Calculations on chalcopyrite AgAlS2 (I-42d) (+1.2% biaxial strain in the (110) plane) with DFT-PBEsol yield a calculated minimum direct band gap of 1.761 eV. Experiment gives unstrained AgAlS2 (chalcopyrite, I-42d) a band gap of 3.13 eV.
Calculations on Hf1 Lu2 Mg1 O6 (R3, rhombohedral) with DFT (LDA) yield a calculated minimum direct band gap of 4.466 eV.
With DSH, we obtain for Li2 O1 (Fm3̄m, cubic) (+1.5% [001] uniaxial strain) a calculated minimum direct band gap of 9.208 eV.
With RS-DDH, we obtain for M'-type LuTaO₄ a calculated minimum direct band gap of 6.628 eV.
With DFT-HSE06, we obtain for Ag1 Te2 Y1 (P2/m, monoclinic) a calculated minimum direct band gap of 1.826 eV and a direction-averaged hole mass mh (harmonic mean) of 0.271 m0.
Calculations on ordered Mg₀.₅Cd₀.₅In₂O₄ (F4̄3m, cubic) with HISS yield a calculated minimum direct band gap of 4.022 eV.
Calculations on GaAlSb2 (C2/m) with SCAN yield a calculated minimum direct band gap of 0.571 eV.
Calculations on Cu1 In1 O3 Se1 Sr2 (P4/nmm, tetragonal) with HISS+SOC yield a calculated minimum direct band gap of 2.184 eV and a direction-averaged hole mass mh (harmonic mean) of 0.725 m0. When it is measured, the band gap is 1.88 eV (powder, diffuse reflectance).
With DFT-HSE06, we obtain for La1 Lu3 O6 (R3, rhombohedral) a calculated minimum direct band gap of 5.782 eV.
Calculations on InScO3 (Imma) (on the lattice of YScO3) with DFT-HSE06 yield a calculated minimum direct band gap of 2.627 eV.
Calculations on Mg2SiO4 (P-3m1) (+1.5% biaxial strain in the (0001) plane) with DFT-HSE06 yield a calculated minimum direct band gap of 6.523 eV. Experimentally, unstrained Mg2SiO4 (forsterite, Pnma) has a band gap of 8.8 eV.
Calculations on Al1 C1 O1 Sc1 (P6₃mc, hexagonal) (+1.6% [11̄00] uniaxial strain) with DFT-r2SCAN yield a calculated minimum direct band gap of 2.609 eV.